With r²SCAN, we obtain for tetragonal HfSn3S8 (No. 121) a volume of 21.8 Å³/atom.
With AM05, we obtain for orthorhombic Sc2InAlN4 (No. 47) (under biaxial strain of +1.5% in the (001) plane) a hole mass (harmonic mean over directions) of 0.297 m_e.
With PBE, we obtain for anti-Th3P4-type La4Sb3 (uniaxial strain ε = -1.6% along [111]) a lattice constant a of 9.694 Å, a density of 6.716 g/cm³, a mean distance to the nearest neighbour of 3.219 Å, a shortest distance from Sb to its first shell of neighbours of 3.217 Å, a longest distance from Sb to its first shell of neighbours of 3.518 Å and a mean transverse strain of 0.532 %. When unstrained La4Sb3 (I-43d) is measured, a = 9.649 Å (powder X-ray diffraction).
Calculations on Na2MnNb2O7 (Cmcm) with r²SCAN yield a largest spin moment on one atom of 4.560 μB.
Calculations on WC-type NbN (P-6m2) with SCAN yield a volume of 11.0 Å³/atom. When it is measured, the volume is 10.44 Å³/atom (diffraction).
With PBEsol, we obtain for tetragonal Zn6S5Se (No. 115) (uniaxial strain ε = +4.5% along [110]) a volume of 19.9 Å³/atom.
Calculations on monoclinic Au4N3Br2Cl (No. 5) (uniaxial strain ε = -1.5% along [100]) with r²SCAN yield an energy relative to the unstrained cell of 0.750 meV/atom and a uniaxial stress, positive in tension of -0.760 GPa.
With PBE, we obtain for a freestanding sheet of Zr2S2SeTe a lattice constant a of 3.781 Å, a lattice constant b of 6.558 Å, a mean distance to the nearest neighbour of 2.645 Å, a height between the outermost atoms of 3.294 Å, a shortest distance from Zr to its first shell of neighbours of 2.550 Å and a longest distance from Zr to its first shell of neighbours of 2.938 Å.